Calculations on ZnMgO2 (P4/mmm, tetragonal) with HSE06@PBE yield a calculated band gap of 3.73 eV. In experiments on ZnMgO2 (alloy, P63mc), the band gap is 4.5 eV (film).
Calculations on Cd3ZnS2Se2 (Pm) with PBE yield a calculated band gap of 0.77 eV.
With r²SCAN+rVV10, we obtain for WNbS2Te2 (P3m1, trigonal) a calculated band gap of 0.00 eV.
With HSE06, we obtain for a nanosheet of GaInS2 (bilayer, 180° twist, S above a hollow site) a calculated band gap of 2.35 eV.
With PBE, we obtain for MgZnTe2 (P-4m2) a calculated band gap of 1.63 eV.
With PBEsol+D3(BJ), we obtain for a nanosheet of calcium dichloride (parallel-stacked bilayer, Cl on top of Cl) a calculated band gap of 5.49 eV.
Calculations on a nanosheet of BiSbSeTe2 (two monolayers stacked with a 180° twist, tellurium above antimony) with HSE03 yield a calculated band gap of 0.76 eV.
Calculations on hafnium titanate (Pmma, orthorhombic) (superlattice with 2/2 periodicity) with GW (G₀W₀@PBE) yield a calculated band gap of 3.68 eV. Experiment gives HfTiO4 (orthorhombic, Pbcn) an optical gap of 3.42 eV (nanostructure, nanocrystalline sputtered film, allowed indirect transition, optical transmission).
With PBE0, we obtain for GaInN2 (P3m1, trigonal) a calculated band gap of 2.13 eV. As measured, In0.5Ga0.5N (alloy, wurtzite, P63mc) has a band gap of 1.75 eV (film, 295 K, optical absorption).
Calculations on Ga2Al2P2AsSb (Cm, monoclinic) (superlattice with 2/2 periodicity) with HSE06@PBE yield a calculated band gap of 1.24 eV.
With HSE06, we obtain for 2H-copper(I) gallium oxide a calculated band gap of 2.47 eV. In experiments on CuGaO2 (phase not stated), the optical gap is 3.6 eV (direct absorption edge, at F and L points).
With PBEsol, we obtain for TiAl (P-6m2) (3 + 3 superlattice) a calculated band gap of 0.00 eV. In experiments on TiAl (phase not stated), the band gap is 0 eV (metallic, no gap).